Simulation summary

* TaTiC2 (space group No. 123): WC volume 10.5 Å³/atom
* rock-salt YS (space group Fm-3m): PET-OMAD-S (machine-learned potential) volume 20.3 Å³/atom; vs expt.: volume 20.65 Å³/atom (diffraction)
* titanium monosulfide (TiS) (space group No. 187): GFN1-xTB (tight binding) volume 15.7 Å³/atom; vs expt.: TiS (R-3m): volume 14.86 Å³/atom (diffraction)
* HfSiC2 (space group No. 156), at 4 GPa: PET-OMAD-S (machine-learned potential) volume 12.7 Å³/atom